Computed values

formula; space group; system; functional; remark; result; observed
PdTe2; P-3m1; (10-10) surface, 7.1 Å film; r2SCAN meta-GGA; -; density of states within about 0.2 eV of the Fermi level 0.214 states/eV per atom; -
(11-20)-oriented In2NP surface; P3m1; d_slab = 5.7 Å; DFT (PBEsol); -; ionization potential 5.2 eV; -
(010)-oriented FeSTe surface; P2_1/c; d_slab = 8.9 Å; DFT (PBE); doubtful; surface energy 0.4 J/m²; -
ordered GaTe0.5Se0.5; P3m1; nanosheet, N = 2 layers; DFT-LDA; -; cleavage energy 0.2 J/m²; -
hcp Rh; P63/mmc; (0001) surface, 6.5 Å film; DFT (PBEsol); -; "mean distance to the nearest neighbour 2.652 Å; distance between the film's outermost nuclei 4.294 Å; shortest distance between two atoms 2.652 Å"; -
LiAg2; P-3m1; -; DFT (PBEsol); -; lowest optical phonon at the zone centre (negative if imaginary) 58.08 cm⁻¹; -
LiNaNbO6Ta; R3; -; HSE06@PBE; -; calculated band gap 5.1 eV; -
(11-20)-oriented alpha-GeTe surface; R3m; d_slab = 4.2 Å; HSE06@PBE; -; ionization potential 4.8 eV; -
AlGaInN3; P2_1; -; PBE0@PBE; -; calculated band gap 3.5 eV; -
(110)-oriented face-centered cubic Au surface; -; d_slab = 13.3 Å; DFT (PBE); -; "mean distance to the nearest neighbour 2.889 Å; distance between the film's outermost nuclei 11.60 Å; shortest distance between two atoms 2.865 Å"; -
half-Heusler AuScSn; F-43m; -; PET-OMat-S (machine-learned potential); -; volume 23 Å³ per atom; volume 22.04 Å³/atom (diffraction)
(110)-oriented AlCoCuTi surface; P4mm; d_slab = 5.9 Å; DFT (PBEsol); -; surface energy 1.9 J/m²; -